Computed values

C18H12N4 in P-1 by SCC-DFTB+LJ (tight binding) (remark: doubtful) -> electron effective mass 4.89 electron masses
SrBi<sub>4</sub>O<sub>6</sub>Br<sub>2</sub> in I4/mmm, tetragonal by LDA (remark: doubtful: it includes the strain energy of another functional's geometry) -> formation energy -1.69 eV per atom
Fe<sub>7</sub>Co<sub>5</sub>PdNi in P4mm, tetragonal by EAM (force field) (remark: doubtful: it relaxed to a cell whose proportions differ from the given one's by over 8%) -> shear modulus (Hill average) 59.81 GPa, Young's modulus (Hill average) 161.0 GPa, elastic constant C11 210.5 GPa, elastic constant C12 161.7 GPa, elastic constant C13 160.9 GPa, elastic constant C33 187.8 GPa
Pt<sub>4</sub>Cd<sub>3</sub>Al in I4/mmm, tetragonal by optB86b-vdW -> density of states within about 0.2 eV of the Fermi level 0.252 states/eV per atom
Li2TaNbO6 in Imm2 by mBEEF -> electron effective mass 0.59 electron masses
Pd<sub>8</sub>Pb<sub>2</sub>Bi in C2/m, monoclinic by PBEsol -> formation energy -0.22 eV per atom
GeSc<sub>2</sub>S<sub>2</sub>Te<sub>2</sub> in Imm2, orthorhombic by r2SCAN -> volume 25.2 Å³ per atom
carbon ditelluride in P4<sub>2</sub>/mnm, tetragonal, under 0.5 GPa by r2SCAN -> computed band gap 1.01 eV
Au<sub>4</sub>Mg<sub>3</sub> in Immm, orthorhombic by SevenNet-l3i5 (machine-learned potential) -> formation energy -0.57 eV per atom
V<sub>2</sub>Nb<sub>2</sub>O<sub>7</sub> in C2/m, monoclinic by r2SCAN -> volume 13.7 Å³ per atom
Cs<sub>4</sub>SrCaMg<sub>2</sub>Bi<sub>4</sub> in Ama2, orthorhombic by PBEsol -> volume 41.7 Å³ per atom
Sc<sub>2</sub>MnCdC in P4/mmm, tetragonal by r2SCAN (remark: not the ground state; doubtful) -> lowest optical phonon at the zone centre (negative if imaginary) 97.11 cm⁻¹
Ag<sub>3</sub>TlGa<sub>2</sub>Te<sub>6</sub> in I-4, tetragonal by PET-OMAD-S (machine-learned potential) -> bulk modulus 45 GPa
NbWAgCu in Pmm2, orthorhombic by r2SCAN -> formation energy 0.44 eV per atom
C<sub>6</sub>H<sub>4</sub>S<sub>4</sub> in P2<sub>1</sub>/c, monoclinic by HSE06+D3(BJ) -> computed smallest direct gap 2.196 eV, hole mass (harmonic mean over directions) 1.984 m_e
UCu<sub>2</sub>Si<sub>2</sub> in I4/mmm, tetragonal by PBEsol -> volume 15.1 Å³ per atom; vs experimental value: volume 15.75 Å³/atom (diffraction)
strontium hafnate in Cmcm, orthorhombic, uniaxially strained by +2% along [100] by HSE06 -> computed band gap 4.95 eV; vs experimental value: unstrained SrHfO3 (cubic perovskite, Pm-3m): band gap 6.1 eV
NiPt<sub>2</sub>PdSi<sub>4</sub> in Pm, monoclinic by LDA -> volume 13.9 Å³ per atom
GeSeTe, 2D slab, both in-plane lattice constants changed by +1% by HSE12s -> work function 5.58 eV
orthorhombic Re2AlGaSi2 in Pmma, No. 51 by HSE06 -> computed band gap 1.00 eV
Ga<sub>2</sub>AlNAs<sub>2</sub> in P3m1, trigonal by SevenNet-0 (machine-learned potential) -> lowest optical phonon at the zone centre (negative if imaginary) 36.28 cm⁻¹
Sc2MnAlO6 in R3 by r2SCAN -> volume 10.4 Å³ per atom
Mg4Zn3CdTe8 in C2 by LDA -> formation energy -0.53 eV per atom
ScBi<sub>2</sub>Sb in Cmc2<sub>1</sub>, orthorhombic by BEEF-vdW -> density of states within about 0.2 eV of the Fermi level 0.553 states/eV per atom
CZTS in P-42c, tetragonal by SOGGA11-X -> computed smallest direct gap 3.236 eV
HfScRu in Pmmm, orthorhombic, uniaxially strained by -0.75% along [010] by r2SCAN -> lattice constant a 4.584 Å, lattice constant b 4.554 Å, lattice constant c 10.74 Å, density 9.611 g/cm³, mean distance to the nearest neighbour 2.824 Å, shortest distance from Sc to its first shell of neighbours 2.746 Å
Au<sub>3</sub>NbSeTe<sub>3</sub> in R3m, rhombohedral by MGGAC -> hole mass (harmonic mean over directions) 0.325 m_e
Cd2GeSiAs4 in P1 by PET-OMat-S (machine-learned potential) -> bulk modulus 50 GPa
LiZr<sub>2</sub>Mo in P4/mmm, tetragonal by PET-OMat-S (machine-learned potential) -> elastic constant C44 17.41 GPa, Poisson's ratio (Hill average) 0.330, longitudinal speed of sound in a polycrystal 3.803 km/s, transverse speed of sound in a polycrystal 1.916 km/s, elastic Debye temperature 237.1 K
ScAuIn<sub>5</sub> in P4/mmm, tetragonal, -3% [001] uniaxial strain, lateral dimensions fixed by HLE17 -> density of states within about 0.2 eV of the Fermi level 0.474 states/eV per atom
InB<sub>4</sub>N<sub>5</sub> in I-4, tetragonal by r2SCAN -> hole mass (harmonic mean over directions) 0.891 m_e, shear modulus (Hill average) 218.8 GPa, Young's modulus (Hill average) 530.2 GPa, elastic constant C11 571.7 GPa, elastic constant C12 143.7 GPa
C<sub>6</sub>H<sub>6</sub>N<sub>2</sub>O<sub>4</sub>S in Cc, monoclinic, under 3 GPa by HSE06+D3 -> computed band gap 3.62 eV